Computed values

Crystal & Space group & System & Theory & Remark & Result & expt. \\
\hline
Hf2CN & P-3m1 & - & DFT-PBE & - & E_form -1.22 eV/atom & - \\
ordered Sn0.25Si0.75 & Fmm2 & +0.5% isotropic strain within the (001) plane & DFT-r2SCAN & - & lattice constant a 4.044 Å; length of lattice vector b 9.688 Å; length of lattice vector c 10.14 Å; mass per unit volume 3.393 g/cc; mean nearest-neighbor separation 2.422 Å; distance from silicon to the closest atom in its first coordination shell 2.377 Å & - \\
antiperovskite K3OI & - & - & DFT-r2SCAN & - & electron effective mass 0.35 mₑ & - \\
MoTaC2 (molybdenum tantalum carbide) & P-3m1 & in the MoVC2 lattice & PW91 & - & computed band gap 0.00 eV & - \\
intermetallic TiAgNiAl & P4mm & in the TiRuNiAl lattice & DFT-PBEsol & - & density of electronic states g(E) within roughly 0.2 eV on either side of the Fermi level 0.649 states/eV per atom; average band velocity magnitude at E_F 3.199 10⁵ m/s; Drude plasma energy ħω_p averaged over directions 4.386 eV; intraband plasma frequency ω_p (E ∥ ab) 4.271 eV; bare c-axis plasma frequency ω_p,c 4.606 eV; product of resistivity and electron mean free path, averaged over directions 11.42 10⁻¹⁶ Ω m² & - \\
ThCr2Si2-type Ru2BaAs2 & - & - & SCAN & - & computed band gap 0.00 eV & band gap 0 eV (metallic, no gap) \\
TiCu2Al & P4mm & - & EAM (force field) & doubtful: it relaxed to a cell whose proportions differ from the given one's by over 8%; without LO-TO splitting & highest Γ-point phonon frequency 263 1/cm & - \\
Ag2InGe (silver indium germanide) & P4/mmm & - & SevenNet-0 (machine-learned potential) & - & modulus of rigidity (Hill average) 2.44 GPa; VRH-averaged elastic modulus E 7.23 GPa; C11 78.24 GPa; C12 71.30 GPa; C13 66.71 GPa; C33 86.20 GPa & - \\
Al2GaN3 (aluminum gallium nitride) & I4/mmm & - & DFT-PBEsol & - & C33 415.6 GPa; C44 271.3 GPa; VRH Poisson's ratio 0.190; polycrystalline P-wave velocity 9.912 km s⁻¹; isotropic aggregate V_S 6.135 km s⁻¹; Debye temperature Θ_D from the average sound velocity 980.6 K & - \\
intermetallic CoCuAl3 & P3m1 & - & DFT-PBEsol & - & mass per unit volume 4.888 g/cc; mean nearest-neighbor separation 2.409 Å; lattice constant a 4.038 Å; length of lattice vector c 4.893 Å; average of the 11 shortest interatomic distances from the Co site 2.529 Å & - \\
TiSi3C4 & P-4m2 & -1% biaxial strain in the (001) plane & DFT-PBEsol & doubtful & electron effective mass 0.80 mₑ & - \\
beta-cristobalite SiO2 & I-42d & +3% isotropic strain within the (001) plane & PET-OMAD-S (machine-learned potential) & - & volume 16.0 Å³ per atom & unstrained SiO2 (P3121): volume 12.58 Å³/atom (diffraction) \\
VTaC2 (vanadium tantalum carbide) & P-6m2 & - & PET-OMat-S (machine-learned potential) & - & modulus of rigidity (Hill average) 75.26 GPa; VRH-averaged elastic modulus E 203.7 GPa; C11 311.8 GPa; C12 264.9 GPa; C13 87.44 GPa; C33 581.3 GPa & - \\
rock-salt NbC & Fm-3m & - & DFT-PBE & - & density of electronic states g(E) within roughly 0.2 eV on either side of the Fermi level 0.362 states/eV per atom; average band velocity magnitude at E_F 8.176 10⁵ m/s; Drude plasma energy ħω_p averaged over directions 7.581 eV; product of resistivity and electron mean free path, averaged over directions 7.066 10⁻¹⁶ Ω m² & - \\
intermetallic MoIr3 & P63/mmc & - & DFT-r2SCAN & - & volume 14.4 Å³ per atom & volume 14.29 Å³/atom (diffraction) \\
PbS (lead sulfide) & P42/mmc & - & HSE03 & - & computed band gap 0.00 eV & PbS (phase not stated): band gap 0.4 eV (195 K) \\